Relaxed structures from a DFT study of interstitial K in Sb2S3 (Pnma)

They can include metastable forms and reference structures, such as a clean host or a free molecule. Learned potentials proposed many of the starting structures, and made any amorphous part.

A periodic cell (KS72Sb48, charge -1), relaxed in r2SCAN+rVV10:
121
Lattice="0 11.4668 -11.2231 0 -11.4668 -11.2231 -11.522 0 -11.2231" pbc="T T T"
S -11.513 -0.608 -29.838
Sb -11.175 3.393 -29.667
Sb -9.588 -1.177 -28.195
Sb -11.517 -4.664 -27.285
S -11.462 1.313 -26.974
S -7.627 1.422 -27.048
S -7.676 -2.278 -26.243
Sb -9.571 2.444 -25.74
S -9.627 -5.26 -25.51
S -9.638 6.179 -25.485
S -9.509 0.468 -24.202
S -5.736 0.548 -24.208
Sb -5.763 -3.212 -24.126
Sb -9.602 -3.219 -24.007
S -11.506 -7.985 -23.493
S -11.507 3.346 -23.531
S -7.654 3.43 -23.435
S -7.686 -4.293 -22.784
S -7.687 7.15 -22.749
Sb -11.515 -10.268 -22.499
Sb -11.473 1.1 -22.482
Sb -7.588 1.17 -22.425
Sb -3.803 1.229 -22.429
Sb -9.519 -6.899 -21.818
Sb -9.579 4.53 -21.75
Sb -5.763 4.57 -21.651
S -5.764 -1.493 -21.452
S -9.592 -1.486 -21.4
S -1.961 -1.436 -21.357
S -9.626 9.968 -21.42
S -9.532 -9.154 -20.81
S -9.647 2.258 -20.774
S -1.889 2.382 -20.848
S -5.686 2.315 -20.671
Sb -7.689 -2.586 -20.152
Sb -3.872 -2.649 -20.238
Sb -7.695 8.92 -20.12
S -7.587 -6.28 -20.043
S -11.403 -6.178 -20.04
S -7.748 5.137 -19.962
S -3.847 5.524 -20.009
S -3.966 -0.739 -18.6
S -7.666 -0.566 -18.627
S -11.512 -0.536 -18.587
S -7.702 10.926 -18.619
Sb -7.526 -8.286 -18.5
Sb -7.821 3.09 -18.4
K -2.169 1.475 -18.117
S -9.578 -3.45 -17.869
S -9.623 7.992 -17.876
S -1.942 -3.606 -17.82
S -5.807 -3.536 -17.778
Sb -3.894 4.279 -17.841
S -5.754 8.007 -17.787
S -5.682 -7.167 -17.214
S -1.936 -7.186 -17.198
S -9.31 -7.109 -17.174
S -9.737 4.227 -17.211
S -6.326 4.366 -16.969
Sb -9.667 -1.203 -16.863
Sb -5.826 -1.218 -16.901
S -1.283 4.383 -16.932
Sb -1.939 -1.463 -16.676
Sb -5.705 10.259 -16.682
Sb -3.848 6.864 -16.197
Sb -3.899 -4.671 -16.039
Sb -7.723 -4.559 -16.05
Sb -7.677 6.894 -16.035
S -3.84 -9.959 -15.814
S -7.729 1.365 -15.818
S -3.868 1.45 -15.732
S -3.836 -2.387 -15.064
S -0.028 -2.381 -15.1
S -7.727 -2.329 -15.03
S -3.852 9.442 -14.963
Sb -9.616 2.502 -14.585
Sb -5.766 -8.924 -14.518
Sb -1.917 -8.918 -14.52
Sb -5.805 2.51 -14.526
Sb -1.866 2.476 -14.467
S -5.782 -5.257 -14.29
S -1.917 -5.282 -14.304
S -5.783 6.19 -14.34
S -1.904 6.213 -14.325
S -5.792 0.453 -13.052
S -1.904 -10.923 -13
S -1.894 0.411 -13.034
S -9.63 0.508 -13.033
Sb -1.939 8.253 -12.853
Sb -9.623 -3.226 -12.814
Sb -5.797 -3.213 -12.785
Sb -1.93 -3.227 -12.812
S -3.822 3.346 -12.348
S -7.654 3.394 -12.31
S -3.823 -7.985 -12.247
S -3.847 7.154 -11.592
S -3.85 -4.272 -11.542
S -0.009 -4.296 -11.521
S -0.038 7.183 -11.527
Sb -7.684 1.13 -11.293
Sb -3.827 1.087 -11.329
Sb -1.887 -6.833 -10.57
Sb -5.707 4.519 -10.57
Sb -1.883 4.508 -10.557
S -5.78 -1.442 -10.164
S -1.922 -1.44 -10.144
S -1.927 2.232 -9.588
S -5.721 2.255 -9.584
Sb -3.848 -2.49 -8.85
Sb -0.004 -2.534 -8.865
Sb -0.009 8.867 -8.924
S -3.805 5.155 -8.811
S -0.036 5.153 -8.785
S -3.861 -0.498 -7.308
Sb -0.075 3.132 -7.25
Sb -3.808 3.157 -7.244
S -1.954 -3.449 -6.575
Sb -2.011 -1.199 -5.477
Sb -0.029 -4.599 -4.783
S -0.033 1.425 -4.6
S -0.016 -2.249 -3.81

A periodic cell (KS72Sb48, atomic moments summing to 0.5 μB), relaxed in r2SCAN+rVV10:
121
Lattice="0 11.4668 -11.2231 0 -11.4668 -11.2231 -11.522 0 -11.2231" pbc="T T T"
S -11.422 -0.652 -29.837
Sb -11.209 3.476 -29.648
Sb -9.575 -1.195 -28.156
Sb -11.492 -4.686 -27.266
S -11.439 1.358 -26.973
S -7.617 1.42 -27.043
S -7.647 -2.292 -26.246
Sb -9.552 2.46 -25.717
S -9.604 -5.25 -25.504
S -9.635 6.208 -25.505
S -9.508 0.462 -24.208
S -5.707 0.543 -24.185
Sb -5.745 -3.177 -24.067
Sb -9.574 -3.212 -24.007
S -11.506 3.342 -23.539
S -7.653 3.422 -23.445
S -7.655 -4.3 -22.784
S -7.689 7.158 -22.759
S -11.506 -4.292 -22.74
Sb -11.467 1.093 -22.503
Sb -7.599 1.172 -22.413
Sb -3.801 1.229 -22.399
Sb -9.53 -6.884 -21.787
Sb -9.581 4.523 -21.747
Sb -5.779 4.583 -21.663
S -9.578 -1.472 -21.386
S -5.75 -1.501 -21.435
S -9.594 9.978 -21.423
S -1.921 -1.448 -21.321
S -9.535 -9.15 -20.799
S -9.641 2.252 -20.769
S -1.89 2.401 -20.79
S -5.724 2.326 -20.665
Sb -3.857 -2.652 -20.197
Sb -11.495 8.844 -20.16
Sb -7.68 8.883 -20.168
Sb -11.512 -2.551 -20.111
Sb -7.673 -2.576 -20.13
S -7.58 -6.275 -20.032
S -11.385 -6.124 -20.038
S -7.774 5.167 -19.966
S -3.892 5.478 -19.979
S -3.947 -0.706 -18.609
S -11.508 -0.534 -18.596
S -7.664 -0.547 -18.622
S -7.67 10.899 -18.618
Sb -7.548 -8.271 -18.471
Sb -7.822 3.134 -18.403
K -1.996 1.363 -18.08
Sb -3.964 3.899 -18.078
S -1.919 -3.613 -17.82
S -5.784 -3.518 -17.782
S -9.569 -3.443 -17.845
S -9.589 7.959 -17.818
S -5.76 7.991 -17.804
S -5.674 -7.182 -17.199
S -1.946 -7.206 -17.188
S -9.734 4.254 -17.188
S -9.32 -7.074 -17.134
S -6.199 4.401 -17.046
S -1.457 4.429 -17.026
Sb -5.792 -1.191 -16.928
Sb -9.615 -1.203 -16.812
Sb -5.75 10.266 -16.811
Sb -1.919 -1.498 -16.634
Sb -7.716 -4.553 -16.06
Sb -7.665 6.919 -16.057
Sb -3.835 6.894 -16.084
Sb -3.884 -4.686 -16.037
S -3.834 -10.057 -15.795
S -7.737 1.415 -15.819
S -3.858 1.475 -15.766
S -3.82 -2.389 -15.066
S -0.009 -2.39 -15.077
S -11.518 -2.251 -15.073
S -3.826 9.184 -15.085
S -7.721 -2.311 -15.031
Sb -9.623 2.516 -14.574
Sb -5.745 -8.959 -14.535
Sb -1.93 -8.958 -14.535
Sb -5.784 2.517 -14.5
Sb -1.863 2.498 -14.477
S -1.915 -5.288 -14.287
S -5.771 -5.248 -14.289
S -5.717 6.235 -14.32
S -1.906 6.271 -14.314
S -1.898 0.426 -13.052
S -5.788 0.454 -13.063
S -1.92 -10.931 -12.97
S -9.651 0.525 -13.016
Sb -9.613 -3.207 -12.836
Sb -5.783 -3.216 -12.774
Sb -1.914 -3.23 -12.8
Sb -1.91 8.296 -12.796
S -3.821 3.346 -12.352
S -7.657 3.396 -12.316
S -3.823 -7.975 -12.206
S -0.008 -7.973 -12.245
S -3.812 7.176 -11.556
S -3.844 -4.286 -11.528
S -0.023 7.178 -11.53
Sb -7.693 1.139 -11.292
Sb -3.827 1.092 -11.332
Sb -0.004 -10.251 -11.238
Sb -1.891 -6.85 -10.589
Sb -5.706 4.516 -10.562
Sb -1.885 4.501 -10.541
S -5.773 -1.463 -10.18
S -1.914 -1.458 -10.157
S -1.925 2.224 -9.581
S -5.727 2.256 -9.573
Sb -3.835 -2.536 -8.886
S -3.804 5.155 -8.8
S -0.038 5.151 -8.781
S -3.855 -0.517 -7.369
Sb -3.812 3.148 -7.259
Sb -0.069 3.139 -7.235
S -1.917 -3.456 -6.618
Sb -1.916 -1.185 -5.627
Sb -0.026 -4.574 -4.817
S -0.038 1.416 -4.595

A periodic cell (KS72Sb48, charge +1), relaxed in r2SCAN+rVV10:
121
Lattice="0 11.4668 -11.2231 0 -11.4668 -11.2231 -11.522 0 -11.2231" pbc="T T T"
Sb -11.519 3.22 -29.644
Sb -9.607 -1.086 -27.893
Sb -11.518 -4.513 -27.278
S -7.668 1.475 -27.002
S -7.673 -2.246 -26.265
Sb -9.605 2.517 -25.734
S -9.601 6.242 -25.573
S -9.603 -5.187 -25.548
S -9.6 0.447 -24.257
S -5.731 0.497 -24.251
Sb -9.606 -3.181 -23.986
Sb -5.749 -3.185 -23.979
S -11.509 3.34 -23.465
S -7.693 3.338 -23.467
S -11.507 -8.003 -23.444
S -7.671 7.154 -22.813
S -7.679 -4.293 -22.746
Sb -11.508 -10.279 -22.474
Sb -7.646 1.034 -22.507
Sb -3.807 1.171 -22.479
Sb -9.599 4.199 -21.91
Sb -9.599 -6.888 -21.675
Sb -5.712 4.526 -21.641
S -9.602 -1.478 -21.385
S -5.773 -1.45 -21.37
S -1.995 -1.329 -21.386
S -9.598 10.137 -21.363
S -9.599 -9.147 -20.682
S -9.599 2.093 -20.726
S -5.729 2.216 -20.75
S -1.919 2.298 -20.706
K -9.595 6.994 -20.455
Sb -11.517 -2.565 -20.11
Sb -7.682 -2.564 -20.111
Sb -3.858 -2.511 -20.075
Sb -0.123 -2.185 -19.999
Sb -7.556 9.289 -20.013
S -3.835 -6.268 -19.927
S -7.666 -6.226 -19.932
S -7.543 5.05 -19.939
S -3.845 5.195 -19.926
S -11.509 -0.535 -18.597
S -7.698 -0.534 -18.597
S -3.872 -0.487 -18.565
S -0.03 -0.293 -18.479
S -7.653 11.17 -18.478
Sb -7.671 -8.247 -18.421
Sb -7.657 3.108 -18.371
Sb -3.841 3.171 -18.392
S -9.602 -3.452 -17.826
S -5.758 -3.425 -17.837
S -1.906 -3.347 -17.831
S -5.772 8.114 -17.82
S -9.6 8.16 -17.727
S -9.598 4.307 -17.23
S -9.599 -7.17 -17.137
S -5.735 -7.174 -17.136
S -1.912 -7.216 -17.11
S -5.763 4.247 -17.109
S -1.942 4.289 -17.137
Sb -9.605 -1.177 -16.842
Sb -5.794 -1.159 -16.842
Sb -1.988 -1.118 -16.762
Sb -5.702 10.348 -16.758
Sb -7.678 -4.574 -16.094
Sb -3.834 -4.554 -16.075
Sb -3.849 6.911 -16.074
Sb -7.682 6.955 -16.054
S -3.822 -10.021 -15.77
S -11.498 1.438 -15.776
S -7.703 1.437 -15.776
S -3.86 1.444 -15.77
S -0.015 1.473 -15.779
S -11.519 -2.317 -15.086
S -7.682 -2.316 -15.089
S -3.85 -2.285 -15.083
S -3.831 9.18 -15.079
S -0.013 -2.246 -15.046
Sb -5.733 -8.927 -14.533
Sb -1.896 -8.918 -14.497
Sb -1.953 2.538 -14.533
Sb -9.603 2.558 -14.518
Sb -5.79 2.551 -14.497
S -5.727 -5.21 -14.338
S -1.912 -5.185 -14.316
S -5.769 6.281 -14.314
S -1.949 6.253 -14.334
S -1.865 -10.958 -13.011
S -9.599 0.542 -12.998
S -5.811 0.512 -13.011
S -1.947 0.498 -13.026
Sb -9.603 -3.2 -12.854
Sb -5.761 -3.198 -12.806
Sb -1.94 -3.187 -12.755
Sb -1.924 8.265 -12.805
S -3.796 -8.044 -12.265
S -3.883 3.426 -12.264
S -7.695 3.466 -12.221
S -0.007 7.151 -11.589
S -3.855 -4.282 -11.504
S -0.008 -4.294 -11.522
S -3.829 7.186 -11.503
Sb -0.036 1.035 -11.281
Sb -7.696 1.189 -11.252
Sb -3.877 1.173 -11.254
Sb -1.907 -6.909 -10.479
Sb -5.768 4.562 -10.481
Sb -1.962 4.526 -10.417
S -5.679 -1.319 -10.169
S -1.909 -1.451 -10.145
S -1.949 2.218 -9.525
S -5.758 2.302 -9.482
Sb -3.822 -2.51 -8.854
S -0.016 -6.226 -8.708
S -0.131 5.053 -8.718
S -3.811 -0.494 -7.335
Sb -3.829 3.177 -7.17
Sb -0.013 3.111 -7.149
S -1.926 -3.422 -6.613
Sb -1.887 -1.159 -5.611
Sb -0.006 -4.574 -4.87

A periodic cell (KS36Sb24, charge +1), relaxed in HSE06:
61
Lattice="0 0 -11.2231 0 -11.4668 0 -11.522 0 0" pbc="T T T"
Sb -11.482 -10.341 -11.072
Sb -7.714 -10.343 -11.078
Sb -3.839 -10.359 -10.976
Sb -5.745 -6.957 -10.408
Sb -1.908 -6.958 -10.415
Sb -9.588 -6.934 -10.386
S -5.77 -1.482 -10.141
S -1.949 -1.484 -10.132
S -9.618 -1.45 -10.116
S -9.59 -9.182 -9.401
S -5.758 -9.186 -9.38
S -1.905 -9.184 -9.378
Sb -7.711 -2.511 -8.853
Sb -3.859 -2.511 -8.854
Sb -0.006 -2.516 -8.848
S -11.484 -6.288 -8.686
S -7.689 -6.288 -8.683
S -3.83 -6.272 -8.711
S -7.656 -0.487 -7.399
S -3.861 -0.479 -7.398
S -0.053 -0.486 -7.402
Sb -3.812 -8.231 -7.152
Sb -11.482 -8.226 -7.098
Sb -7.671 -8.23 -7.1
S -9.607 -3.333 -6.66
S -5.742 -3.321 -6.589
S -1.953 -3.317 -6.597
S -5.741 -7.127 -5.929
S -1.888 -7.123 -5.927
S -9.574 -7.181 -5.824
Sb -5.813 -1.031 -5.651
Sb -1.933 -1.03 -5.661
Sb -9.634 -1.138 -5.603
Sb -3.855 -4.174 -5.041
Sb -11.483 -4.469 -4.794
Sb -7.731 -4.467 -4.801
S -11.471 -10.115 -4.463
S -7.744 -10.113 -4.46
S -3.845 -10.08 -4.461
S -11.495 -2.179 -3.925
S -7.727 -2.18 -3.924
S -3.845 -2.089 -3.863
K -3.835 -6.947 -3.534
Sb -5.875 -9.256 -3.095
Sb -1.822 -9.271 -3.098
Sb -9.611 -9 -3.134
S -9.599 -5.111 -3.092
S -5.905 -4.994 -3.124
S -1.762 -5.004 -3.108
S -5.762 -11.119 -1.552
S -9.599 -10.983 -1.613
S -1.907 -11.128 -1.547
Sb -9.584 -3.155 -1.502
Sb -5.772 -3.123 -1.502
Sb -1.874 -3.129 -1.495
S -7.662 -8.141 -0.925
S -0.002 -8.137 -0.919
S -3.827 -8.151 -0.811
S -3.822 -4.317 -0.398
S -11.477 -4.245 -0.257
S -7.679 -4.247 -0.266

A periodic cell (KS36Sb24, net moment 1 μB), relaxed in HSE06:
61
Lattice="0 0 -11.2231 0 -11.4668 0 -11.522 0 0" pbc="T T T"
Sb -9.49 -6.925 -10.604
Sb -1.825 -6.883 -10.622
Sb -5.704 -6.91 -10.536
S -5.84 -1.508 -10.189
S -9.631 -1.521 -10.14
S -1.973 -1.431 -10.025
S -9.583 -9.136 -9.582
S -1.927 -9.096 -9.64
S -5.711 -9.142 -9.546
S -11.47 -6.174 -8.87
Sb -7.732 -2.603 -8.909
Sb -3.922 -2.6 -8.932
Sb -0.022 -2.604 -8.862
S -7.66 -6.293 -8.836
S -3.893 -6.055 -8.846
S -7.7 -0.611 -7.356
S -11.429 -0.674 -7.326
S -4.069 -0.717 -7.336
Sb -7.689 -8.253 -7.242
Sb -11.333 -8.007 -7.236
Sb -3.96 -7.615 -6.955
K -2.058 -10.189 -6.927
S -9.583 -3.493 -6.565
S -1.959 -3.596 -6.529
S -5.822 -3.545 -6.474
S -9.481 -7.092 -5.964
S -6.092 -7.024 -5.863
S -1.519 -7.07 -5.789
Sb -9.612 -1.231 -5.654
Sb -5.846 -1.232 -5.646
Sb -1.93 -1.512 -5.314
Sb -3.906 -4.668 -4.81
Sb -0.048 -4.693 -4.757
Sb -7.718 -4.539 -4.789
S -7.694 -10.05 -4.594
S -11.517 -10.11 -4.538
S -3.869 -9.996 -4.515
S -3.831 -2.382 -3.815
S -0.048 -2.342 -3.827
S -7.74 -2.335 -3.75
Sb -9.603 -9.023 -3.323
Sb -5.803 -8.972 -3.274
Sb -1.903 -8.981 -3.265
S -9.676 -5.252 -3.006
S -5.763 -5.22 -3.046
S -1.929 -5.23 -3.045
S -5.773 -10.942 -1.761
S -1.901 -10.962 -1.75
S -9.593 -10.947 -1.746
Sb -9.607 -3.24 -1.558
Sb -5.791 -3.196 -1.574
Sb -1.924 -3.213 -1.548
S -7.676 -8.06 -1.065
S -3.823 -8.049 -1.083
S -0.003 -8.039 -1.049
S -7.682 -4.293 -0.314
S -3.846 -4.264 -0.326
S -0.031 -4.276 -0.267
Sb -11.5 -10.286 -0.034
Sb -7.626 -10.27 -0.006
Sb -3.816 -10.25 -0.01

A periodic cell (KS36Sb24, charge -1), relaxed in HSE06:
61
Lattice="0 0 -11.2231 0 -11.4668 0 -11.522 0 0" pbc="T T T"
Sb -9.483 -6.941 -10.601
Sb -1.815 -6.869 -10.613
Sb -5.689 -6.922 -10.525
S -9.635 -1.53 -10.157
S -5.843 -1.488 -10.213
S -2.009 -1.385 -10.072
S -1.915 -9.103 -9.679
S -9.575 -9.145 -9.566
S -5.645 -9.154 -9.543
Sb -3.93 -2.552 -8.974
S -3.836 -5.986 -8.922
Sb -7.739 -2.59 -8.895
Sb -0.043 -2.536 -8.853
S -7.614 -6.347 -8.823
S -11.501 -6.216 -8.834
S -11.473 -0.569 -7.392
S -7.675 -0.619 -7.357
Sb -7.625 -8.359 -7.278
Sb -11.305 -8.106 -7.262
S -4.087 -0.752 -7.287
K -2.231 -10.08 -6.938
Sb -3.841 -7.153 -6.723
S -9.635 -3.444 -6.702
S -5.803 -3.594 -6.481
S -2.033 -3.577 -6.501
S -9.437 -7.219 -6.03
S -6.197 -7.101 -5.784
Sb -9.66 -1.213 -5.761
S -1.273 -7.134 -5.623
Sb -5.832 -1.3 -5.526
Sb -2.048 -1.464 -5.216
Sb -3.875 -4.686 -5.038
Sb -0.042 -4.675 -4.729
Sb -7.72 -4.611 -4.736
S -7.678 -10.117 -4.588
S -11.512 -10.168 -4.522
S -3.868 -9.909 -4.495
S -7.768 -2.356 -3.782
S -0.065 -2.309 -3.811
S -3.857 -2.117 -3.676
Sb -9.601 -9.069 -3.355
Sb -5.822 -8.952 -3.28
Sb -1.869 -8.965 -3.232
S -5.888 -5.301 -3.071
S -1.872 -5.277 -3.066
S -9.683 -5.285 -2.989
S -1.862 -10.976 -1.751
S -5.785 -10.939 -1.761
S -9.558 -10.964 -1.739
Sb -5.828 -3.278 -1.647
Sb -1.949 -3.247 -1.635
Sb -9.633 -3.262 -1.519
S -3.809 -8.058 -1.118
S -11.479 -8.055 -1.049
S -7.669 -8.064 -1.019
S -3.87 -4.293 -0.401
S -7.714 -4.312 -0.283
S -0.037 -4.267 -0.256
Sb -11.494 -10.3 -0.033
Sb -7.602 -10.3 -0.006
Sb -3.796 -10.261 -0.041

A periodic cell (KS36Sb24, charge +1), relaxed in DD-RSH-CAM:
61
Lattice="0 0 -11.2231 0 -11.4668 0 -11.522 0 0" pbc="T T T"
Sb -11.482 -10.342 -11.069
Sb -7.715 -10.345 -11.076
Sb -3.839 -10.36 -10.974
Sb -5.745 -6.955 -10.409
Sb -1.908 -6.956 -10.415
Sb -9.588 -6.933 -10.388
S -5.77 -1.482 -10.144
S -1.95 -1.484 -10.135
S -9.619 -1.449 -10.12
S -9.59 -9.183 -9.398
S -5.759 -9.188 -9.377
S -1.904 -9.184 -9.375
Sb -7.712 -2.515 -8.854
Sb -3.859 -2.516 -8.853
Sb -0.006 -2.521 -8.849
S -11.484 -6.284 -8.685
S -7.69 -6.284 -8.681
S -3.83 -6.269 -8.71
S -7.658 -0.486 -7.402
S -3.862 -0.478 -7.4
S -0.052 -0.485 -7.406
Sb -3.81 -8.232 -7.151
Sb -11.482 -8.226 -7.095
Sb -7.669 -8.23 -7.097
S -9.607 -3.337 -6.66
S -5.743 -3.322 -6.591
S -1.952 -3.319 -6.599
S -5.74 -7.123 -5.925
S -1.887 -7.118 -5.923
S -9.573 -7.178 -5.818
Sb -5.814 -1.03 -5.651
Sb -1.933 -1.028 -5.661
Sb -9.635 -1.136 -5.605
Sb -3.855 -4.176 -5.037
Sb -11.484 -4.469 -4.797
Sb -7.729 -4.468 -4.804
S -11.47 -10.118 -4.469
S -7.745 -10.115 -4.465
S -3.845 -10.08 -4.465
S -11.497 -2.176 -3.925
S -7.727 -2.177 -3.925
S -3.846 -2.084 -3.864
K -3.835 -6.948 -3.532
Sb -5.878 -9.257 -3.095
Sb -1.821 -9.273 -3.097
Sb -9.612 -8.997 -3.135
S -9.599 -5.113 -3.092
S -5.903 -4.995 -3.122
S -1.764 -5.005 -3.107
S -5.762 -11.124 -1.552
S -9.599 -10.986 -1.615
S -1.907 -11.134 -1.547
Sb -9.583 -3.152 -1.502
Sb -5.77 -3.12 -1.499
Sb -1.874 -3.127 -1.493
S -7.662 -8.139 -0.927
S -0.003 -8.135 -0.921
S -3.827 -8.149 -0.811
S -3.821 -4.32 -0.394
S -11.475 -4.247 -0.255
S -7.678 -4.25 -0.264

A periodic cell (KS36Sb24, net moment 1 μB), relaxed in DD-RSH-CAM:
61
Lattice="0 0 -11.2231 0 -11.4668 0 -11.522 0 0" pbc="T T T"
Sb -7.616 -10.28 -11.219
Sb -9.495 -6.918 -10.596
Sb -1.827 -6.874 -10.637
Sb -5.706 -6.91 -10.536
S -5.841 -1.499 -10.18
S -9.646 -1.514 -10.13
S -1.98 -1.423 -10.049
S -9.575 -9.13 -9.564
S -1.921 -9.09 -9.648
S -5.691 -9.141 -9.537
Sb -3.917 -2.607 -8.953
S -11.479 -6.169 -8.866
S -3.856 -6.029 -8.855
Sb -7.742 -2.601 -8.895
Sb -0.037 -2.606 -8.872
S -7.647 -6.292 -8.829
Sb -11.326 -8.024 -7.258
S -11.469 -0.683 -7.314
S -4.049 -0.741 -7.318
S -7.702 -0.611 -7.348
Sb -7.668 -8.265 -7.239
K -2.089 -10.169 -6.938
Sb -3.929 -7.556 -6.938
S -9.599 -3.493 -6.587
S -5.827 -3.553 -6.479
S -1.963 -3.616 -6.527
S -9.48 -7.114 -5.968
S -1.514 -7.082 -5.786
S -6.102 -7.027 -5.827
Sb -9.624 -1.241 -5.641
Sb -5.852 -1.244 -5.625
Sb -1.948 -1.504 -5.352
Sb -3.905 -4.66 -4.816
Sb -0.047 -4.683 -4.767
Sb -7.719 -4.556 -4.791
S -7.688 -10.07 -4.596
S -11.519 -10.123 -4.537
S -3.859 -10.001 -4.509
S -3.844 -2.374 -3.809
S -7.751 -2.33 -3.768
S -0.05 -2.34 -3.833
Sb -9.603 -9.032 -3.333
Sb -5.798 -8.977 -3.279
Sb -1.9 -8.978 -3.255
S -1.931 -5.232 -3.05
S -9.672 -5.258 -3.004
S -5.783 -5.214 -3.047
S -5.773 -10.948 -1.755
S -1.886 -10.967 -1.745
S -9.578 -10.948 -1.74
Sb -9.613 -3.242 -1.558
Sb -5.798 -3.186 -1.572
Sb -1.925 -3.201 -1.568
S -11.508 -8.037 -1.053
S -3.818 -8.047 -1.093
S -7.661 -8.055 -1.043
S -7.686 -4.297 -0.306
S -3.851 -4.253 -0.332
S -0.037 -4.273 -0.27
Sb -11.497 -10.283 -0.027
Sb -3.807 -10.252 -0.013

A periodic cell (KS36Sb24, charge -1), relaxed in DD-RSH-CAM with forces of up to 0.10 eV/Å left:
61
Lattice="0 0 -11.2231 0 -11.4668 0 -11.522 0 0" pbc="T T T"
Sb -9.486 -6.939 -10.602
Sb -1.825 -6.868 -10.627
Sb -5.697 -6.928 -10.526
S -5.843 -1.482 -10.197
S -9.64 -1.524 -10.144
S -2.011 -1.381 -10.073
S -1.913 -9.109 -9.691
S -9.569 -9.148 -9.563
S -5.642 -9.161 -9.538
Sb -3.927 -2.57 -8.975
S -3.82 -5.994 -8.924
Sb -7.741 -2.593 -8.878
Sb -0.052 -2.545 -8.855
S -7.612 -6.346 -8.819
S -11.497 -6.215 -8.842
S -11.5 -0.592 -7.363
Sb -7.62 -8.361 -7.27
Sb -11.303 -8.115 -7.277
S -4.067 -0.769 -7.272
S -7.683 -0.616 -7.346
K -2.249 -10.069 -6.96
Sb -3.83 -7.154 -6.711
S -9.637 -3.454 -6.692
S -5.814 -3.591 -6.484
S -2.018 -3.584 -6.504
S -9.442 -7.223 -6.028
S -6.203 -7.1 -5.761
Sb -9.663 -1.224 -5.727
S -1.279 -7.138 -5.632
Sb -5.844 -1.302 -5.519
Sb -2.052 -1.457 -5.25
Sb -3.881 -4.665 -4.989
Sb -7.723 -4.609 -4.752
Sb -0.04 -4.665 -4.744
S -7.675 -10.134 -4.595
S -11.511 -10.177 -4.524
S -3.868 -9.912 -4.501
S -7.769 -2.348 -3.788
S -0.065 -2.305 -3.816
S -3.86 -2.112 -3.67
Sb -9.595 -9.07 -3.357
Sb -5.829 -8.952 -3.285
Sb -1.871 -8.962 -3.242
S -5.872 -5.287 -3.071
S -1.886 -5.271 -3.071
S -9.675 -5.293 -2.989
S -1.862 -10.977 -1.757
S -5.781 -10.95 -1.767
S -9.548 -10.964 -1.737
Sb -5.823 -3.254 -1.64
Sb -1.946 -3.225 -1.647
Sb -9.631 -3.264 -1.528
S -11.47 -8.053 -1.062
S -3.806 -8.055 -1.126
S -7.663 -8.054 -1.022
S -3.866 -4.272 -0.392
S -7.707 -4.315 -0.281
S -0.037 -4.27 -0.262
Sb -3.8 -10.265 -0.052
Sb -11.497 -10.297 -0.034
Sb -7.592 -10.292 -0.005

A periodic cell (KS36Sb24, atomic moments summing to 0.5 μB), relaxed in r2SCAN+rVV10 with forces of up to 0.10 eV/Å left:
61
Lattice="0 0 -11.2231 0 -11.4668 0 -11.522 0 0" pbc="T T T"
Sb -9.508 -6.898 -10.596
Sb -1.827 -6.867 -10.623
Sb -5.695 -6.891 -10.525
S -9.638 -1.51 -10.161
S -5.839 -1.499 -10.207
S -1.972 -1.418 -10.047
S -9.585 -9.146 -9.578
S -1.93 -9.103 -9.636
S -5.71 -9.155 -9.54
Sb -7.736 -2.622 -8.925
Sb -3.912 -2.614 -8.943
Sb -0.026 -2.621 -8.875
S -7.665 -6.281 -8.812
S -11.482 -6.146 -8.837
S -3.872 -6.021 -8.817
S -4.07 -0.688 -7.362
S -7.698 -0.596 -7.373
S -11.43 -0.658 -7.345
Sb -7.68 -8.291 -7.233
Sb -11.325 -8.028 -7.235
K -2.055 -10.184 -6.923
Sb -3.963 -7.621 -6.944
S -9.588 -3.504 -6.577
S -5.818 -3.551 -6.482
S -1.953 -3.607 -6.548
S -9.475 -7.098 -5.949
S -1.518 -7.077 -5.763
S -6.096 -7.027 -5.834
Sb -9.611 -1.218 -5.65
Sb -5.833 -1.212 -5.64
Sb -1.937 -1.502 -5.329
Sb -3.897 -4.676 -4.802
Sb -0.051 -4.712 -4.758
Sb -7.727 -4.552 -4.78
S -7.697 -10.052 -4.608
S -0.001 -10.11 -4.562
S -3.869 -9.99 -4.538
S -3.841 -2.36 -3.793
S -0.044 -2.328 -3.813
S -7.736 -2.322 -3.729
Sb -9.61 -9.001 -3.328
Sb -5.797 -8.957 -3.272
Sb -1.904 -8.962 -3.263
S -9.675 -5.286 -2.987
S -1.932 -5.251 -3.018
S -5.759 -5.238 -3.026
S -9.597 -10.973 -1.773
S -5.77 -10.974 -1.785
S -1.904 -11.002 -1.778
Sb -9.607 -3.221 -1.558
Sb -5.787 -3.168 -1.565
Sb -1.924 -3.178 -1.55
S -7.675 -8.056 -1.063
S -3.828 -8.037 -1.091
S -0.003 -8.029 -1.06
S -7.68 -4.305 -0.304
S -3.837 -4.262 -0.309
S -0.035 -4.277 -0.256
Sb -11.509 -10.306 -0.044
Sb -7.628 -10.306 -0.008
Sb -3.812 -10.274 -0.025
